Calculated properties

With DFT (LDA), we obtain for FeSc3N [Pm-3m] a density of states within about 0.2 eV of the Fermi energy of 0.998 states/eV per atom, a spin polarization near the Fermi level of -6.65 % and a largest atomic spin magnetic moment of 1.808 Bohr magnetons. Calculations on PSrY₂ [R3̄m, no. 166] (constrained to the CaY₂P lattice) with DFT-r2SCAN yield a theoretical electronic band gap of 0.0 eV. With DFT-HSE06, we obtain for CrAl3Ga [R-3m] (remark: doubtful: the cell and its end members may not have kept one structure) an alloy formation enthalpy from the Im3̄m parent compounds CrGa₄ and CrAl₄ of -6.683 meV per atom. Calculations on CsLiMgS₂ [C2/m, no. 12] with DFT-PBEsol yield a theoretical minimum direct band gap of 3.181 eV. With DFT-PBEsol, we obtain for BrCl₅MnTl₂ [I4mm, no. 107] (constrained to the Cs₂MnCl₅Br lattice) (remark: without LO-TO splitting) a maximum zone-center phonon frequency (no LO-TO splitting) of 328 cm⁻¹. With mBEEF, we obtain for MgZn5O6 [P-3m1] (-0.5% uniaxial strain along [0001]) an atomic volume of 10 A^3/atom. With DFT (LDA), we obtain for AgGaP₂S₆ [C2, no. 5] an E_f of -0.4 eV atom⁻¹. With DFT-PBEsol, we obtain for ordered Al₀.₆Ga₀.₄P₀.₂As₀.₈ [Imm2, no. 44] an E_f of -0.4 eV atom⁻¹. With rigid-ion Morse (force field), we obtain for magnesium titanium trioxide [Cmcm, no. 63] an atomic volume of 10 A^3/atom. Experiment gives MgTiO3 (R-3) a volume of 10.26 Å³/atom (diffraction). Calculations on HfN₆Ta₂V₃ [P6̄m2, no. 187] with r2SCAN+SOC yield an atomic volume of 10 A^3/atom. Calculations on Al₇As₃NP₃ [R3m, no. 160] with DFT-r2SCAN yield an atomic volume of 20 A^3/atom. Calculations on CaLa₂O₆Sn [R3, no. 146] with EV93 yield a m_e* of 1.22 m₀.